Calculated properties

GGA-PBE run on anti-CdI2-type ditantalum carbide (10-10), 8.1 Å film finished: E_surf = 3.61 J/m^2
SevenNet-0 (machine-learned potential) run on geikielite (magnesium titanium trioxide) finished: V/N = 10.5 Å^3/atom [lab value: volume = 10.25 Å³/atom (diffraction)]
GGA-PBE run on PbSbAsO6 (#149) finished: crystallographic density Dx = 6.473 g/cm3, average nearest-neighbour interatomic distance = 1.977 Å, unit-cell parameter a = 5.186 Å, unit-cell edge length c = 5.505 Å, mean interatomic distance between antimony and its 6 nearest neighbouring atoms = 2.017 Å, mean interatomic distance between arsenic and its 6 nearest neighbouring atoms = 1.884 Å
GGA-PBE run on RuNiAl2 (P4/mmm), (110) surface, 6.3 Å film finished: electronic density of states near the Fermi level (within about 0.2 eV) = 0.480 states/eV per atom
HSE06@PBE run on SnGe2Te3 (Cm), (010) surface, 4.2 Å film finished: calculated smallest valence-to-conduction band gap at the same k-point = 1.109 eV
HSE run on Al2PAs (11-20) (#160), 9.9 Å film finished: calculated energy band gap = 1.49 eV
GGA-PBE run on Ag3CuO2 (#72) (remark: doubtful) finished: electronic density of states near the Fermi level (within about 0.4 eV) = 0.226 states/eV per atom
r2SCAN+D4 run on HgCd2Te3 (1 0 0) (#119), 9.4 Å film finished: calculated smallest valence-to-conduction band gap at the same k-point = 1.338 eV
PBE+D3(BJ) run on ScSbSeTe2 (#160) finished: unit-cell parameter a = 4.077 Å, unit-cell edge length c = 29.31 Å
GGA-PBE run on 3C-metallic silver, cadmium on a lattice site (CdAg), 1 in 27 finished: unit-cell parameter a = 4.157 Å, mean dopant–neighbour distance over the 12 closest atoms = 2.950 Å, lattice volume change on a per-atom basis = 0.497 %
DFT-LDA run on rock-salt zirconium(IV) carbide (0 0 1), 11.8 Å film finished: electron work function = 4.42 eV [lab value: ZrC (Fm-3m): work function = 3.5 eV]
r²SCAN run on W3NbS8 (#187), antimony-on-sulfur substitution (SbS) (site 3 of 4), 1 in 24 (remark: doubtful) finished: electronic density of states near the Fermi level (within about 0.4 eV) = 0.298 states/eV per atom